Computed values

ScPd2Ga (P4/mmm) | r2SCAN | mean atomic volume 16.2 Å3/atom [experimental value: ScPd2Ga (Fm-3m): volume = 15.97 Å³/atom (diffraction)]
Hg3ZnS2Te2 (Pmm2) | BEEF-vdW (remark: doubtful: the result may have an error that comes from the set-up or the analysis; without LO-TO splitting) | highest-frequency Γ mode without LO–TO splitting 230 cm-1
BiAlO3 (P4mm), at p = 10 GPa | PET-MAD-S 1.6 (machine-learned potential) | mean atomic volume 10.4 Å3/atom
Sr4TeSe3 (R-3m) | optPBE-vdW | electron effective mass 0.39 m_0
TiNi6Cd (P4/mmm) | r2SCAN | theoretical bandgap 0.00 eV
WTiSe3Te (P3m1), (0001)-plane biaxial strain: -4.5% | rVV10 | theoretical bandgap 0.00 eV
HfIrSn (F-43m) | r2SCAN | mean atomic volume 21.1 Å3/atom
In6N3S2O (C2/m) | HSE12s+SOC | mean atomic volume 15.8 Å3/atom
D019 Mn3Ge, +2.4% biaxial (0001) strain at constant perpendicular cell length | LDA+SOC | D(E) averaged from about 0.2 eV below to about 0.2 eV above E_F 1.260 states/eV per atom | largest on-site spin moment 2.861 Bohr magnetons | maximum absolute site-resolved orbital moment m_orb 0.010 Bohr magnetons [experimental value: unstrained Mn3Ge (hexagonal, breathing kagome, P63/mmc): ordered moment = 2.2 μB (for Mn, 10 K, polarized neutron diffraction)]
Hg4SSe2Te (P3m1) | r2SCAN | mean atomic volume 30.1 Å3/atom
TaWS3Te (P3m1), +2% uniaxial strain along [1-100] | rVV10 | lowest optical-branch frequency at the BZ center (negative for an imaginary mode) 20.74 cm-1
MgCuPd2 (P4/mmm) | PET-OMat-S (machine-learned potential) | compression modulus 119 GPa
TiRhPtAl (I-4m2), constrained to the TiCoPtAl lattice | PET-OMat-S (machine-learned potential) (remark: without LO-TO splitting) | highest-frequency Γ mode without LO–TO splitting 352 cm-1
Sr2ZnO2Br2 (C2/m) | HSE06 | theoretical bandgap 5.11 eV
NaK2AgO2 (I4/mmm) | HSE06 | theoretical E_g^dir 2.611 eV | hole conductivity effective mass (directional harmonic mean) 2.151 m_0
Hf3S3Se2Te (R3) | r2SCAN+D3(BJ) | lattice parameter along the a axis 6.452 Å | unit-cell edge length c 18.68 Å | crystallographic density D_x 6.784 g/cm3 | avg. NN distance r_NN 2.606 Å
V4As2CN (P-3m1), constrained to the V4Au2CN lattice | r2SCAN | theoretical bandgap 0.00 eV
Ti4Cr4C3N (I4mm) | HSE06 | E_form -0.48 eV/atom
Hf3VP4 (P3m1) | r2SCAN | crystallographic density D_x 8.550 g/cm3 | avg. NN distance r_NN 2.541 Å | lattice parameter along the a axis 3.651 Å | unit-cell edge length c 11.95 Å | average distance from the V site to its 6 nearest neighbors 2.489 Å
VW (Pm-3m), 1 + 1 superlattice | HSE12s+SOC | theoretical bandgap 0.00 eV
Rh2CuTi3 (Cmmm), constrained to the Rh2CuAl3 lattice | PET-OMat-S (machine-learned potential) (remark: without LO-TO splitting) | highest-frequency Γ mode without LO–TO splitting 307 cm-1
WRh2 (Cmcm) | PBEsol | theoretical bandgap 0.00 eV
Zn3MoN4 (I-42m) | LDA | lowest optical-branch frequency at the BZ center (negative for an imaginary mode) 144.9 cm-1
Sn3S2Se4 (P3m1) | HSE06 | theoretical E_g^dir 1.423 eV
AuInSn (P4/nmm) | HSEsol | theoretical bandgap 0.00 eV
Ag2ZnIn (R3m) | HSE06 | D(E) averaged from about 0.2 eV below to about 0.2 eV above E_F 0.251 states/eV per atom | mean Fermi velocity ⟨v_F⟩ 13.01 10⁵ m/s
Fe2PdPtNi4B4 (Amm2) | r2SCAN | Pt–neighbour distance averaged over the 15 closest atoms 2.561 Å
MgCu2SiS4 (I-42m), +0.75% biaxial strain in the (001) plane | r2SCAN (remark: without LO-TO splitting) | highest-frequency Γ mode without LO–TO splitting 498 cm-1
SrCa4CdS6 (C2/m) | PET-OMAD-S (machine-learned potential) | E_form -1.92 eV/atom
Ta4ZnC2S (P-6m2) | SevenNet-0 (machine-learned potential) | mean atomic volume 14.3 Å3/atom
ScAu4 (C2/m) | HSE06 | mean atomic volume 17.7 Å3/atom
antifluorite K2O (Fm-3m) | WC | theoretical bandgap 1.86 eV